First-principles data

Compound  Symmetry  System  Functional  Remark  Result  experimental value
Mn$_{5}$O$_{8}$  C2/m  -  r2SCAN+U+rVV10  -  mean atomic volume 10 A^3/atom  volume = 10.42 Å³/atom (diffraction)
ordered Sr$_{0.5}$Ca$_{0.5}$O$_{2}$  P4/mmm  -  diffusion Monte Carlo on cohesion (with LDA's fixed nodes)  -  DMC atomization energy per atom 4.42 eV per atom  -
Ra2Cu2VF12  P-1  -  r2SCAN+U  -  bulk modulus B$_{0}$ 56 GPa  -
chalcopyrite AgGaSe2  I-42d  -  hybrid DFT (HSE06)  -  computed E$_{g}$^dir 1.44 eV  band gap = 1.83 eV (direct)
Ca$_{4}$N$_{2}$S  Pnma  start: HSE06  GW (G0W0@HSE06)  -  computed bandgap energy 3.5 eV  -
AlAu  Pnma  -  the RPA on the bulk modulus (on r2SCAN's orbitals)  -  bulk modulus in the random-phase approximation 120 GPa  -
half-Heusler PtMgSb  -  -  derived from the RPA on a second structure type (on r2SCAN's orbitals)  -  absolute RPA energy difference relative to the ZrBeSi-type structure 298 meV per atom  -
AlInCu$_{2}$Se$_{3}$S  P1  -  DFT (r2SCAN)  the crystal is unstable  reaction energy for release of solid selenium 0.68 eV per Se atom  -
chalcopyrite MgSiAs2  I-42d  -  r2SCAN+rVV10  -  bulk modulus B$_{0}$ 67 GPa  -
MoYO$_{3}$  Pnma  -  r2SCAN+U+rVV10  -  calculated density 6.31 g/cc; E$_{compound}$ − E$_{competing}$ phases -34 meV per atom  -
zinc-blende CdS  -  -  hybrid DFT (HSE06)  -  computed bandgap energy 2.1 eV  band gap = 2.4 eV (zincblende, 300 K, direct)
Bi4V2O11  P21/c  -  a test of r2SCAN+U's magnetic order (no splitting calculated)  not an altermagnet  average altermagnetic splitting ⟨ΔE⟩ from HSE06 0.000 eV  -
Sr2Sn  Pnma  -  HSE06, with r2SCAN's spin-orbit correction  -  computed band-gap energy (E$_{g}$) in the PV cell 0.56 eV  -
PrAsTe  Pnma  -  hybrid DFT (HSE06)  -  elastic modulus E at the HSE06 level 104 GPa; shear modulus 42.2 GPa; K$_{HSE06}$ 65 GPa; polycrystalline Poisson's ratio 0.233  -
Sn$_{2}$Ni$_{5}$Li$_{5}$O$_{12}$  C2  -  r2SCAN+U  -  shear modulus 83 GPa; Young modulus 209 GPa  -
Cu2SiS3  Cmc21  -  derived from the RPA on formation and cohesion (on r2SCAN's orbitals)  -  RPA formation energy per S atom -1.15 eV  -
Ag2F3  R-3c  (01-12) surface  DFT (r2SCAN)  -  electron work function 6.2 eV  -
VAlCe$_{2}$O$_{6}$  P2$_{1}$/c  -  r2SCAN+U  -  E$_{f}$ -3.5 eV per atom  -
V$_{4}$Ag$_{3}$O$_{12}$  C2  -  r2SCAN+U  -  largest atom-resolved magnetic moment 0.26 μ_B; magnetic polarization J 0.04 T; magnitude of the spin polarisation of the Fermi-level density of states 100 %; energy of the lowest non-ferromagnetic order relative to the ferromagnetic state 10 meV per magnetic atom  -
ZnPd$_{3}$Eu$_{3}$As$_{4}$  Pmmm  (112)-oriented surface  DFT (r2SCAN)  -  electron work function 3.8 eV  -
FeNbB$_{2}$  Pnma  -  the RPA on the volume (on r2SCAN's orbitals)  -  RPA atomic volume 9.83 A^3/atom  -
corundum-type Ti2O3  R-3c  -  DFT (r2SCAN)  -  shear modulus 97 GPa; Young modulus 255 GPa  shear modulus = 93.92 GPa (α-Al2O3 type, 300 K, Hill average of single-crystal constants, ultrasonic pulse)
LaBiF6  Amm2  -  hybrid DFT (HSE06)  -  computed bandgap energy 6.6 eV  -
karrooite (Ti$_{2}$MgO$_{5}$)  Cmcm  -  DFT (r2SCAN)  -  r2SCAN full-QHA average linear CTE at 300 K 7.4 ×10⁻⁶ K⁻¹; absolute ratio of negative- to positive-Grüneisen mode contributions to thermal expansion at 300 K, calculated with r²SCAN 5 %  linear thermal expansion coefficient = 10 10⁻⁶/K (polycrystal, 99.9% dense, 323 to 1273 K, thermomechanical analysis)